Calculated properties

Task: estimate the PBE result for SnGeO4 [Pmn21] (+1.5% uniaxial strain along [100], other dimensions held).
Answer: mean nearest-neighbour distance 1.970 Å, minimum first-shell distance around Sn 2.051 Å and longest Sn–neighbour distance in the first coordination sphere 2.108 Å

Experiment gives NdGaO3 (orthorhombic, Pnma) a density of 7.57 g/cm³ (single crystal).
Task: estimate the PBE result for NdGaO3 [Pm-3m].
Answer: density 7.458 g/cm3, mean nearest-neighbour distance 2.100 Å, lattice parameter a 3.878 Å and average Ga-site bond length (6 nearest neighbors) 1.939 Å

Measurements on Ni2LaP2 (I4/mmm) find a volume of 15.47 Å³/atom (diffraction).
Task: estimate the PBE result for Ni₂LaP₂ [I4/mmm, #139].
Answer: cell volume per atom 16 Å³ per atom

Task: estimate the SevenNet-l3i5 (machine-learned potential) result for ScRuFe2O6 [R3] (+1.5% shear strain between [0001] and [11-20]).
Answer: energy relative to the unstrained structure 0.372 meV per atom and stress in shear 0.704 GPa

Task: estimate the PBEsol result for fluorite-type PtSn2 [Fm-3m] (-2.4% biaxial strain in the (001) plane).
Answer: density 10.91 g/cm3, mean nearest-neighbour distance 2.777 Å, minimum first-shell distance around Sn 2.777 Å, longest Sn–neighbour distance in the first coordination sphere 2.777 Å and out-of-plane strain ε_⊥ for the (001) orientation 2.935 %

Q: What does r2SCAN give for HfZrCl8 [P2] (remark: doubtful)?
A: The directional harmonic mean hole mass ⟨1/m_h*⟩⁻¹ is 2.003 m_e.

Task: estimate the PBE result for TiAlBaLaO₆ [F-43m, #216] (lattice fixed to that of LaPbAlTiO₆) (remark: doubtful).
Answer: directional harmonic mean hole mass ⟨1/m_h*⟩⁻¹ 1.083 m_e

Task: estimate the HSEsol result for InSc₂N₃ [P-3m1, #164].
Answer: calculated minimum vertical band gap 3.334 eV